First-principles data

W2GaC (No. 194); MS1; V/N: 13.1 Å^3/atom
MgZnGeS4 (No. 82); WC; V/N: 21.1 Å^3/atom
InN (P-6m2); r2SCAN; V/N: 13.1 Å^3/atom; vs experimental value: InN (P63mc): volume = 15.39 Å³/atom (diffraction)
Mg2ZnBi2 (No. 156); PET-MAD-S 1.6 (machine-learned potential); V/N: 26.5 Å^3/atom
InTe (Fm-3m); TM; V/N: 29.1 Å^3/atom; vs experimental value: volume = 29.22 Å³/atom (diffraction)
Cu2GeS2Se (No. 44), (001)-plane biaxial strain: +0.5%; r2SCAN; V/N: 19.4 Å^3/atom
hcp hafnium, (10-10)-plane biaxial strain: +1%; optB88-vdW; V/N: 22.4 Å^3/atom; vs experimental value: unstrained Hf (P63/mmc): volume = 22.38 Å³/atom (diffraction)
AuAg2Sn2Sb (No. 166); PET-OMAD-S (machine-learned potential); V/N: 22.6 Å^3/atom
AgAl4 (R-3m), -2% uniaxial strain along [11-20]; PET-OMAD-S (machine-learned potential); V/N: 16.1 Å^3/atom
ordered Al0.5Ga0.5Sb0.25As0.75 (No. 25), (001)-plane biaxial strain: +0.75%; PBEsol; V/N: 24.4 Å^3/atom
Al3N2P (P31m); PBEsol; V/N: 13.3 Å^3/atom
ordered Ge0.5Si1.5C3 (No. 8), under 10 GPa; HSE06; V/N: 9.3 Å^3/atom
Sc6As2PSe3 (No. 12), +1.2% strain applied along the [100] axis; r²SCAN+D3(BJ); V/N: 19.8 Å^3/atom
MgGeS2 (P63mc); r²SCAN+rVV10+SOC; V/N: 22.6 Å^3/atom
Hf4CN3 (No. 221); MS0; V/N: 11.6 Å^3/atom
In4Al2NSbAs4 (No. 6), +1.5% strain applied along the [100] axis; vdW-DF3-opt2; V/N: 25.5 Å^3/atom
PdPt2Pb2 (R-3m); HSE06; V/N: 21.1 Å^3/atom
HgBe3S3Se (No. 160); HSE06; V/N: 17.5 Å^3/atom
Y2ScInN4 (Cmmm), -2% uniaxial strain along [010]; r2SCAN; V/N: 13.3 Å^3/atom
Pt2AgAu (No. 10); HSE06; V/N: 16.1 Å^3/atom
L12 TaCo3, (111)-plane biaxial strain: +1.6%; EAM (force field); V/N: 12.6 Å^3/atom; vs experimental value: unstrained TaCo3 (Pm-3m): volume = 12.36 Å³/atom (diffraction)
Sc2Fe3Ir (No. 166); HSE06 (remark: doubtful); V/N: 15.8 Å^3/atom
Ba4N2HI (R-3m), +0.75% uniaxial strain along [0001]; PBEsol; V/N: 26.8 Å^3/atom
SnGe4C (No. 119); r2SCAN; V/N: 20.6 Å^3/atom
MoV (No. 221); r2SCAN; V/N: 14.3 Å^3/atom
gallium oxychloride (GaOCl) (No. 59); LDA; V/N: 15.3 Å^3/atom
CuAuSn (No. 139), +4.5% strain applied along the [110] axis; r2SCAN; V/N: 18.4 Å^3/atom
SrGaB2O6 (No. 148), (0001)-plane biaxial strain: -0.5%; HSE06; V/N: 11.3 Å^3/atom
wurtzite beryllium telluride, (0001)-plane biaxial strain: +2.4%; PBEsol; V/N: 22.9 Å^3/atom
PdTeSe (No. 31); PBEsol; V/N: 22.5 Å^3/atom
thallium gallium disulfide (TlGaS2) (No. 140); r2SCAN; V/N: 25.3 Å^3/atom
MnFe3 (No. 221); MEAM (force field); V/N: 11.9 Å^3/atom